Task: estimate the rVV10 result for α-BeCl2 (Ibam) (+1% biaxial strain in the (100) plane).
Answer: volume 21.9 Å³/atom
When unstrained BeCl2 (Ibam) is measured, the volume is 22.58 Å³/atom (diffraction).

Q: What does PBE give for AlInSe$_{3}$ (No. 167)?
A: The volume is 23.6 Å³/atom.

Task: estimate the PBEsol result for Ti3PdSi4 (Pm) (+2% biaxial strain in the (001) plane).
Answer: volume 14.7 Å³/atom

Q: What does LDA give for Pt2Mo-type VNi2 (Immm) (-1% uniaxial strain along [100])?
A: The volume is 10.6 Å³/atom.
Experiment gives unstrained VNi2 (Immm) a volume of 11.57 Å³/atom (diffraction).

Q: What does PBEsol give for ZrSiC$_{2}$ (No. 156)?
A: The volume is 13.2 Å³/atom.

Task: estimate the PET-OMat-S (machine-learned potential) result for stannite SnMnCu$_{2}$S$_{4}$.
Answer: volume 20.6 Å³/atom

Task: estimate the PBE+D3(BJ) result for AlB$_{3}$N$_{3}$P (No. 25) (at 1.5 GPa).
Answer: volume 11.0 Å³/atom

Task: estimate the PBEsol result for Ta$_{2}$LiNaO$_{6}$ (No. 65).
Answer: volume 11.6 Å³/atom

Q: What does PBE give for Rh$_{3}$Ge (No. 221)?
A: The volume is 14.3 Å³/atom.

Task: estimate the optB88-vdW result for TaPtTe4 (P2/m) (at 6 GPa).
Answer: volume 25.9 Å³/atom

Q: What does LDA give for CSi7 (P-4m2)?
A: The volume is 17.0 Å³/atom.

Q: What does PBEsol give for Co$_{8}$Nb$_{2}$TaTi (No. 160) (-3% biaxial strain in the (0001) plane)?
A: The volume is 11.6 Å³/atom.